CdGe3S4 [R3m] | PBEsol | mass density 4.859 g cm⁻³ | nearest-neighbor distance averaged over all atoms 2.522 angstrom | cell length a 7.542 angstrom | c 9.541 angstrom | average distance d_avg from Ge to the 6 nearest atoms 2.703 angstrom | average distance d_avg from Cd to the 6 nearest atoms 2.717 angstrom
SnSb₂S₂Te₂ [R3̄m], (101̄1) slab, 10.6 Å film | r²SCAN | nearest-neighbor distance averaged over all atoms 2.697 angstrom | slab thickness between the outermost nuclei 11.31 angstrom | shortest interatomic contact 2.347 angstrom
NiSi (nickel monosilicide), (001) film, about 9 Å thick | PBEsol | work function Φ 4.80 eV
zinc-blende AlP [F-43m], (110) surface, 11.6 Å film | PBEsol | nearest-neighbor distance averaged over all atoms 2.342 angstrom | slab thickness between the outermost nuclei 10.05 angstrom | shortest interatomic contact 2.320 angstrom
CdHgSeTe [P3m1], (112̄0) slab, 8.8 Å film | LDA | electron affinity 4.61 eV
TiNiGeSi [Pmn2₁], (100) slab, 7.7 Å film | LDA | density of states N(E) averaged over approximately E_F ± 0.2 eV 0.533 states/eV per atom
In₂AlAs₃ [P3m1] | PBE+D3(BJ) (remark: doubtful: the gap is so narrow that the bands may be crossed or inverted) | computed band gap E_g 0.04 eV
Li₂CdPb [Fm3̄m], point defect In_Cd, 1 in 8 | r²SCAN | ΔE_sub -0.16 eV
ordered Ba₀.₅Sr₀.₅F₂ [R3̄m] | HSE06@PBE | computed band gap E_g 8.58 eV
TaSnS₂ [P6₃/mmc] | r²SCAN (remark: doubtful: the k-mesh, or the interpolation on it, may be too coarse) | density of states N(E) averaged over approximately E_F ± 0.4 eV 0.246 states/eV per atom
wulfenite (lead(II) molybdate), (001) slab, 9.0 Å film | r2SCAN+rVV10 | computed band gap E_g 2.74 eV
ordered AlSb₀.₇₅As₀.₂₅ [P4̄3m] | MACE-MPA-0 (machine-learned potential) | mean atomic volume 28.1 Å³ per atom
ZrWSi [Ima2], (010) slab, 6.2 Å film | PW91 | density of states N(E) averaged over approximately E_F ± 0.2 eV 1.116 states/eV per atom
HfZrVN₃ [P3m1], point defect W_Zr, 1 in 4 | vdW-DF-cx (remark: doubtful: the cells may differ in a second way, such as a distortion that only some of them made, so their differences needn't come from the stated change) | density of states N(E) averaged over approximately E_F ± 0.4 eV 0.369 states/eV per atom
ZrPtSi [Pnma], (001) slab, 18.8 Å film | PBEsol | surface energy γ 2.61 J/m^2
Al₄HfZrC₅ [Cm], point defect Si_Al (site 2 of 4), 1 in 12 | PBE | cell length a 5.760 angstrom | unit-cell edge length b 3.326 angstrom | c 13.80 angstrom | avg. dopant–NN distance (4 neighbors) 1.906 angstrom | per-atom volume change ΔV/V_0 -1.083 %
Cd₂AsCl [P3m1], (112̄0) slab, 8.9 Å film | WC | electron affinity 4.49 eV
ordered PbSe₀.₈Te₀.₂ [R3̄m], (112̄0) slab, 8.7 Å film | LDA | computed band gap E_g 0.90 eV
InS (indium monosulfide), point defect P_S in a sheet, 12.5% P | PBEsol | IP 5.93 eV
NiO (nickel monoxide) [R3̄m], point defect Sb_Ni, 1 in 14 | PBEsol+U (remark: doubtful: the moment doesn't fit the electron count, so bands are partly filled on this k-mesh) | total magnetic moment per cell 1.613 μ_B | maximum site-projected spin moment 1.628 μ_B
ilmenite-type magnesium metatitanate, (0001) slab, 13.9 Å film | PBEsol | electron affinity 2.39 eV
Fe (iron) [I4/mmm], point defect Ni_Fe, under +3% of biaxial strain in the (001) plane, 12.5% Ni | PBE | cell length a 2.914 angstrom | c 2.793 angstrom | avg. dopant–NN distance (14 neighbors) 2.654 angstrom | per-atom volume change ΔV/V_0 1.589 %
RbAlO2 [Pna21] | PBE+D3(BJ) | formation energy -2.63 eV atom⁻¹
α-Sr2VO4 [I4/mmm] | MACE-MPA-0 (machine-learned potential) | mean atomic volume 13.7 Å³ per atom [experiment: volume = 13.22 Å³/atom (diffraction)]